Computed values

[PBE] Ni3Al4 (space group C2/m), +0.5% uniaxial strain along [001]: volume = 14.5 Å³/atom
[PBE] ordered Mg₀.₃₇₅Cd₀.₂₅Zn₀.₃₇₅O (space group P3m1), +3% uniaxial strain along [1-100], other dimensions held: mean distance to the nearest neighbour = 2.028 Å, shortest distance from O to its first shell of neighbours = 1.996 Å, longest distance from O to its first shell of neighbours = 2.258 Å
[r2SCAN] Pb2FeTaO6 (space group Fm-3m): net magnetic moment = 0.00 μB/atom
[PBE] InGaAlAs₃ (space group Cm): density = 4.734 g/cm³, mean distance to the nearest neighbour = 2.513 Å, lattice constant a = 15.46 Å, lattice constant b = 4.148 Å, lattice constant c = 9.912 Å, β of the conventional cell = 105.7 °
[r2SCAN] WSnS₃Se, two-dimensional (2D) nanosheet: density of states within about 0.2 eV of the Fermi level = 0.266 states/eV per atom
[revPBE] ordered Hg₀.₅Cd₀.₅CO₃ (space group R3̄): calculated smallest direct gap = 2.683 eV
[PBEsol] ordered MgTe₀.₇₅S₀.₂₅ (space group Cm): volume = 30.2 Å³/atom
[PET-OMat-S (machine-learned potential)] B2 TiRu (space group Pm3̄m): volume = 14.6 Å³/atom; vs experiment: volume 14.42 Å³/atom (diffraction)
[SCAN] Li₃Ru₃PdO₈ (space group R3̄m) (remark: doubtful: the run may have ended in a false, metastable or unconverged electronic or spin state): density of states within about 0.4 eV of the Fermi level = 0.692 states/eV per atom, largest spin moment on one atom = 0.000 μB
[PET-OMAD-S (machine-learned potential)] HfSc₃N₄ (space group Pm3̄m) (remark: without LO-TO splitting): highest zone-center phonon frequency = 544 cm-1
[PBE+D3(BJ)] ordered W₀.₅Mo₀.₅SSe (space group Cm), +1.6% uniaxial strain along [010], other dimensions held: lowest optical phonon at the zone centre (negative if imaginary) = 114.2 cm⁻¹, mean electronic relative permittivity = 13.19, long-wavelength refractive index (mean over directions) = 3.631
[SevenNet-l3i5 (machine-learned potential)] NaLaTiO₄ (space group I4mm): shear modulus (Hill average) = 55.88 GPa, Young's modulus (Hill average) = 147.3 GPa, elastic constant C11 = 230.5 GPa, elastic constant C12 = 63.88 GPa, elastic constant C13 = 112.3 GPa, elastic constant C33 = 178.8 GPa
[r2SCANh] ordered HfSe₁.₅S₁.₅, two-dimensional (2D) nanosheet: calculated smallest direct gap = 1.343 eV
[r2SCAN] PdAu2In3 (space group R3m), at 4 GPa: volume = 21.3 Å³/atom
[HSE06@PBE] CdPSe₃ (space group R3̄), +1% biaxial strain in the (0001) plane: calculated smallest direct gap = 2.241 eV
[Vashishta (force field)] high quartz (silica), -0.5% uniaxial strain along [0001]: energy relative to the unstrained cell = 0.069 meV/atom, uniaxial stress, positive in tension = -0.273 GPa
[PBEsol] TaSiCSn (space group Pmm2), -0.5% uniaxial strain along [001]: density of states within about 0.2 eV of the Fermi level = 0.633 states/eV per atom
[r2SCAN+rVV10] Pt3Ni3Sb2 (space group P-4m2): density of states within about 0.2 eV of the Fermi level = 0.866 states/eV per atom
[MACE-MPA-0 (machine-learned potential)] SnCSi₆ (space group P4̄2m): volume = 18.8 Å³/atom
[HSE06@PBE] Y₃Si₆N₁₁ (space group P4bm), at 3 GPa: calculated smallest direct gap = 4.525 eV
[LDA] Na₅AgF₆ (space group P2/m), +2.4% uniaxial strain along [100] (remark: doubtful): hole mass (harmonic mean over directions) = 8.927 m_e
[PW91] A15 trimolybdenum silicide (space group Pm3̄n): calculated band gap = 0.00 eV; vs experiment: band gap 0 eV (a metal, no gap)
[r2SCAN+D3(BJ)] ordered InTe₀.₅Se₀.₅ (space group P6̄m2): lattice constant a = 4.172 Å, lattice constant c = 34.84 Å, density = 5.517 g/cm³, mean distance to the nearest neighbour = 2.740 Å
[PBEsol] CrI3, sheet, +0.75% biaxial strain in its plane: mean distance to the nearest neighbour = 2.694 Å, height between the outermost atoms = 3.071 Å, shortest distance from Cr to its first shell of neighbours = 2.694 Å, longest distance from Cr to its first shell of neighbours = 2.694 Å
[LDA] hafnia (space group P4₂/nmc) (remark: doubtful: it includes the strain energy of another functional's geometry): formation energy = -3.94 eV/atom; vs experiment: HfO2 (phase not stated): formation enthalpy -1113.7 kJ/mol
[r2SCAN+rVV10] Nb₄WCN₄ (space group R3m): formation energy = -0.85 eV/atom
[HSE06@PBE] ordered In₀.₂₅Ga₀.₇₅N (space group P3m1), -3% uniaxial strain along [0001]: calculated band gap = 2.07 eV; vs experiment: In0.25Ga0.75N (alloy, P63mc): band gap 2.55 eV (film, 105 nm, 295 K, optical transmission)
[PBE] TaMo (space group Cmmm): density = 13.60 g/cm³, mean distance to the nearest neighbour = 2.762 Å, lattice constant a = 3.233 Å, lattice constant b = 4.670 Å, lattice constant c = 4.480 Å, mean distance from the Ta site to its 14 nearest neighbours = 2.987 Å
[PBEsol] Mn₃CuO₄ (space group R3̄m): density of states within about 0.2 eV of the Fermi level = 0.475 states/eV per atom, spin polarisation near the Fermi level = 53.85 %, largest spin moment on one atom = 3.675 μB
[PBE] TiRuSi (space group Pnma): longest distance from Ti to its first shell of neighbours = 3.499 Å
[revPBE] PdNi₃Ge₄ (space group Pm), -1.6% uniaxial strain along [100]: calculated band gap = 0.00 eV
[LDA] MnO2 (space group Fm-3m) (remark: doubtful): energy relative to the Fd-3m structure = 247.7 meV/atom